How well do first-principles methods describe BaMo4O8(PO4)2 (I-42m)?

Volume: lab: 13.55 Å³/atom (diffraction) | calculated: r2SCAN+U 13.67 Å³/atom; DFT (r2SCAN) 13.67 Å³/atom